Computed values

alpha-Ta5Si3, (001) in-plane biaxial strain of +0.5% / SevenNet-l3i5 (machine-learned potential) / volume 16.1 Å³ per atom [experimental value: unstrained Ta5Si3 (I4/mcm): volume 15.44 Å³/atom (diffraction)]
Sr2MgWO6 (I4/m), -0.8% uniaxial strain along [001] / PET-OMat-S (machine-learned potential) / volume 12.8 Å³ per atom
platinum ruthenium nickel silicide PtRuNi2Si4 (Pm), (001) in-plane biaxial strain of +0.8% / PBE / volume 13.6 Å³ per atom
indium gallium phosphide InGaP2 (P3m1) / PET-OMat-S (machine-learned potential) / volume 23.6 Å³ per atom
tantalum oxide Ta2O5 (Cmmm), uniaxially strained by -1% along [010] / PBE / volume 14.1 Å³ per atom [experimental value: unstrained Ta2O5 (Pmmm): volume 12.73 Å³/atom (diffraction)]
wurtzite InP (P63mc) / PBEsol+D3(BJ) / volume 25.1 Å³ per atom [experimental value: InP (F-43m): volume 25.27 Å³/atom (diffraction)]
PdNiSi2 (Pmn21) / PBEsol / volume 13.3 Å³ per atom
ZrSi2O6 (C222), uniaxially strained by +1% along [100] / PBE / volume 17.5 Å³ per atom
lutetium vanadium sulfide LuVS4 (I41/amd), uniaxially strained by -1% along [110] / PBEsol / volume 22.3 Å³ per atom
In (Im-3m) / CHGNet 0.3.0 (machine-learned potential) / volume 28.1 Å³ per atom [experimental value: In (I4/mmm): volume 25.49 Å³/atom (diffraction)]
AlBNAs (P-6m2) / r2SCAN+D3(BJ)+SOC / volume 15.6 Å³ per atom
InGaPAs (C2), atomic ordering with I212121 symmetry / LDA / volume 23.4 Å³ per atom
Pb2SSe (P4/mmm) / rev-vdW-DF2 / volume 28.0 Å³ per atom
HfSnS2Se2 (Pm), (100) in-plane biaxial strain of +0.8% / PBE+D3(BJ) / volume 24.1 Å³ per atom
indium gallium phosphide In3GaP4 (Cm), uniaxially strained by -0.5% along [001] / PET-MAD-S 1.6 (machine-learned potential) / volume 24.2 Å³ per atom
YHf2Ta intermetallic (Pmm2) / PET-OMat-S (machine-learned potential) / volume 23.0 Å³ per atom